Computed values

When Ca2P2S6 (P21/c) is calculated with PBEsol ΔSCF, scaled to measurement, the estimated energy of the first Ce³⁺ 4f–5d absorption band is 3.11 eV. When CaI$_{3}$Tl (Pnma) is calculated with PBEsol ΔSCF, scaled to measurement, the estimated energy of the first Ce³⁺ 4f–5d absorption band is 3.30 eV. We ran PBEsol ΔSCF, scaled to measurement on CaN$_{4}$Si$_{2}$Sr (I$\bar{4}$) and found that its estimated energy of the first Ce³⁺ 4f–5d absorption band is 2.73 eV. When YSF (P213) is calculated with PBEsol ΔSCF, scaled to measurement, the estimated energy of the first Ce³⁺ 4f–5d absorption band is 3.50 eV. We ran PBEsol ΔSCF, scaled to measurement on F$_{6}$LuY (P$\bar{6}$) and found that its estimated energy of the first Ce³⁺ 4f–5d absorption band is 5.27 eV. When lithium calcium silicate (I$\bar{4}$2m) is calculated with PBEsol ΔSCF, scaled to measurement, the estimated energy of the first Ce³⁺ 4f–5d absorption band is 3.41 eV. When yttrium oxybromide (P4/nmm) is calculated with PBEsol ΔSCF estimate, scaled to measurement, the estimated energy of the first Ce³⁺ 4f–5d absorption band is 3.47 eV.